Calculated properties

crystal; symmetry; system; method; remark; theoretical lowest direct band-gap energy E_dir [eV]; experiment
indium monotelluride; No. 187; free-standing 2D crystal, 2L; HSE06@PBE; -; 1.602; InTe (P63/mmc): band gap 1.8 eV (film, 2 layers, scanning tunnelling spectroscopy)
AlInS3(10-10) surface; No. 194; d_slab = 10.2 Å; HSE06@PBE; -; 2.010; -
4H-cadmium iodide; -; free-standing 2D crystal, 3L; DFT (LDA); -; 2.262; CdI2 (P63mc): smallest direct gap 3.8 eV (at an unstated temperature, by optical reflectivity, on a single crystal)
Pb3SeTe2(10-10) surface; No. 164; d_slab = 3.9 Å; DFT-PBEsol; doubtful: the gap is so narrow that the bands may be crossed or inverted; 0.233; -
CaCd2C3N6; C2/m; (010) surface, 10.7 Å film; DFT (LDA); -; 2.843; -
ZrHf2Se6; No. 12; free-standing 2D crystal, 1L; PBE0@PBE; -; 2.131; -
alpha-quartz silica; No. 152; -; PBE0@PBE; -; 8.745; SiO2 (P42/mnm): optical gap 8.75 eV (single crystal, 290 K, optical absorption threshold)
A-lanthanum oxide; -; -; DFT-PBE; -; 3.963; La2O3 (C-form, Ia-3): optical gap 5.6 eV (film, onset of strong absorption, UV absorption edge)
HgPbSeTe; No. 186; free-standing 2D crystal, 2L; HSEsol; doubtful: the step to a band edge, which was taken from another method's bands, may not hold here; 0.749; -
Sc2Se3; Pnma; -; hybrid DFT (HSE06); -; 0.970; Sc2Se3 (Fddd): band gap 2.13 eV
Hg2SSe; P3m1; (11-20) surface, 4.3 Å film; HSEsol; -; 2.236; -
MgTe; P63mc; (10-10) surface, 7.9 Å film; LAK; -; 2.734; bulk MgTe (F-43m): band gap 3.5 eV (quoted in the Experimental column of Table 1)
SiS2; P42/nmc; sheet, 2 layers; r2SCAN+D3(BJ); -; 2.443; -
zinc telluride; No. 181; -; DFT-PBE; -; 0.597; ZnTe (F-43m): band gap 2.26 eV (298 K)
rhombohedral lithium niobate(11-20) surface; No. 161; d_slab = 10.3 Å; DFT-PBE; -; 3.102; bulk LiNbO3 (R3c): smallest direct gap 4.12 eV (optical absorption)
ordered In0.2Al0.8P0.6As0.4; No. 8; -; PBE+D4; -; 1.486; -
TlCsClI; No. 99; -; HSE06@PBE; -; 3.234; -
α-tin monoxide; -; free-standing 2D crystal, 3L; DFT (LDA); -; 1.725; bulk SnO (P4/nmm): smallest direct gap 2.27 eV
ordered PbS0.5Te0.5; No. 156; -; GLLB-SC; -; 0.693; -
indium arsenide; -; thin film exposing the (110) face, ~13 Å thick; PBE+D2; -; 0.489; -
GeO2; P43212; (001) surface, 9.1 Å film; HSE06@PBE; -; 3.685; bulk GeO2 (rutile, P42/mnm): band gap 4.68 eV
Li3N; P6/mmm; -; r2SCAN+D3(BJ); -; 1.695; -
ordered BiSbSe1.5Te1.5; No. 6; -; HSE06@PBE; -; 0.240; -
ordered Sn0.5Si0.5C(11-20) surface; No. 156; d_slab = 8.4 Å; HSE06@PBE; -; 1.012; -
tetragonal gamma-lithium aluminate(001) surface; -; d_slab = 4.7 Å; hybrid DFT (HSE06); -; 5.025; -
MoSeTe; No. 164; free-standing 2D crystal, 4L; PBE+D2; -; 1.318; -
GaB2As3(110) surface; No. 36; d_slab = 16.1 Å; DFT-PBEsol; -; 1.201; -
rocksalt strontium oxide(001) surface; No. 225; d_slab = 15.6 Å; HSE06@PBE; -; 3.818; bulk SrO (NaCl structure, Fm-3m): smallest direct gap 5.79 eV (2 K, at X)
3R-molybdenum disulfide; -; free-standing 2D crystal, 3L; hybrid DFT (HSE06); -; 2.243; -
Zn2SSe; P3m1; (11-20) surface, 3.9 Å film; HSE06@PBE; -; 4.024; -
antifluorite Na2Se; Fm-3m; (110) surface, 9.7 Å film; HSE06@PBE; -; 2.959; -
tin dioxide; -; thin film exposing the (100) face, approximately 12 Å thick, with S on the outermost O sites; DFT (r2SCAN); doubtful: the gap is so narrow that the bands may be crossed or inverted; 0.127; -